First-principles data

[DD-PBE0] AgAlGeO4 in I-4, +1.2% biaxial strain in the (001) plane: calculated energy gap = 3.38 eV
[sX-LDA] Cs₃K₂AgSb₂ in R3̄m, rhombohedral, -2.4% biaxial strain in the (10-10) plane: calculated energy gap = 1.16 eV
[r2SCAN] Co₄SSe₃ in Pmn2₁, orthorhombic: calculated energy gap = 0.00 eV
[N12-SX] SbPOCl8 in Pnma, at 0.5 GPa: calculated energy gap = 3.33 eV
[r2SCAN] Pt₂Cu₄Al₉ in P3̄m1, trigonal, on the lattice of Ni2Cu4Al9: calculated energy gap = 0.00 eV
[SCAN+rVV10] Cu₃SbSe₄ in Pc, monoclinic: calculated energy gap = 0.00 eV; vs observed: Cu3SbSe4 (I-42m): band gap 0.31 eV
[HSE06] Ir₂Si in Fm3̄m, cubic: calculated energy gap = 0.00 eV
[HSE06] SnHfSe₄ in P4̄2c, tetragonal: calculated energy gap = 0.64 eV
[AM05] CoIn₂ in Fddd, orthorhombic, -1.5% uniaxial strain along [001]: calculated energy gap = 0.00 eV
[HSE06] RbKMg₂BiSb in Amm2, orthorhombic: calculated energy gap = 1.39 eV
[PBEsol] Fe₅PtNi₆ in Cmmm, orthorhombic: calculated energy gap = 0.00 eV
[HSE06] Pd₃CoPtNi₇ in Pmm2, orthorhombic, on the lattice of Fe3CoPtNi7: calculated energy gap = 0.00 eV
[rSCAN] Ba₂SrRu₃O₉ in R3̄m, rhombohedral, at 6 GPa: calculated energy gap = 0.00 eV
[M08-SO] carbon dioxide in Pa3̄, cubic: calculated energy gap = 11.12 eV
[HSE06] Fe₄RhPd₃ in P4/mmm, tetragonal: calculated energy gap = 0.00 eV
[mBJ] zinc(II) sulfide in P6₃mc, hexagonal, at 10 GPa: calculated energy gap = 4.16 eV; vs observed: ZnS (phase not stated) at ambient pressure: band gap 3.68 eV (300 K)